{"formula": "CuZn2GaTe4", "sg": "I-42m", "case": "-1.6% biaxial strain in the (100) plane", "xc": "MACE-MPA-0 (machine-learned potential)", "strain energy per atom [meV per atom]": 2.682, "average in-plane stress (σxx + σyy)/2 (tensile > 0) [GPa]": -0.934}
{"formula": "Sc2CH2", "sg": "P-3m1", "case": "+1% isotropic strain within the (0001) plane", "xc": "r2SCAN meta-GGA", "lattice parameter a [Å]": 3.397, "lattice constant c [Å]": 5.468, "density [g/cc]": 3.157, "⟨dNN⟩ [Å]": 2.155, "smallest first-neighbour distance of scandium [Å]": 2.115, "maximum first-shell bond length around scandium [Å]": 2.315}
{"formula": "MnSiO3", "sg": "R-3", "case": "-0.8% biaxial strain in the (0001) plane", "xc": "HISS", "magnetic moment [μB per atom]": 0.00}
{"formula": "wurtzite boron monophosphide", "case": "+0.75% isotropic strain within the (11-20) plane", "xc": "DFT (PBEsol)", "cell volume per atom [Å^3/atom]": 11.7, "observed": "unstrained BP (F-43m): volume = 11.68 Å³/atom (diffraction)"}
{"formula": "La3As2Sb", "sg": "P-3m1", "xc": "DFT (PBEsol)", "cell volume per atom [Å^3/atom]": 30.1}
{"formula": "LuNbS4", "sg": "P2/c", "xc": "DFT (PBEsol)", "lowest zone-center optical phonon frequency (negative if imaginary) [cm-1]": 61.67}
{"formula": "Ba2SrO3", "sg": "Immm", "case": "-1.5% uniaxial strain along [010]", "xc": "r2SCAN meta-GGA", "lowest zone-center optical phonon frequency (negative if imaginary) [cm-1]": 71.55, "average high-frequency dielectric constant": 3.801, "directionally averaged long-wavelength refractive index": 1.950}
{"formula": "CrVO4-type indium orthophosphate", "sg": "Cmcm", "xc": "DFT (PBEsol)", "ΔEf [eV atom⁻¹]": -2.12}